DFT results

crystal & space group & case & functional & result & lab value \\
\hline
MoCu3AsSe3 & R3m & - & HSE06 & calculated least direct gap 1.74 eV; calculated band gap with spin-orbit coupling 1.24 eV & - \\
Ga4NiSm & Cmcm & - & r2SCAN & bulk modulus 95 GPa & - \\
Sr23SiO24 & Pm & - & r2SCAN & density 4.90 g/cm³; energy above competing phases 73 meV/atom; cohesive energy 5.28 eV/atom & - \\
Hf3Al & Pm-3m & - & r2SCAN & magnetic moment 0.00 μB/atom & - \\
Re5W3Zr4 & R-3m & - & PBEsol & volume 17.5 Å³/atom & - \\
TeSe2 & P-3m1 & scheme: MBD, parts: layers & HSE06+TS (on r2SCAN+rVV10's structures) & exfoliation energy in HSE06+TS 16.5 meV/Å² & - \\
La2O6S & C2/c & - & r2SCAN & hole self-trapping energy 0.77 eV; depth of the self-trapped hole's level 2.15 eV & - \\
Ca3SiO & P6_3/mmc & - & HSE06 & calculated band gap 0.95 eV & Ca3SiO (Pnma): band gap = 0.87 eV (powder, diffuse reflectance) \\
Sc2Ge2Te5 & P-3m1 & - & r2SCAN+rVV10 & formation energy -0.76 eV/atom & - \\
WSn22EuO48 & Cmm2 & - & r2SCAN & formation energy -1.92 eV/atom & - \\
Nb8Sr3CsO16 & P-1 & - & r2SCAN & formation energy -2.81 eV/atom & - \\
Sc3CNCl2 & R3m & - & HSE06 & calculated least direct gap 1.49 eV & - \\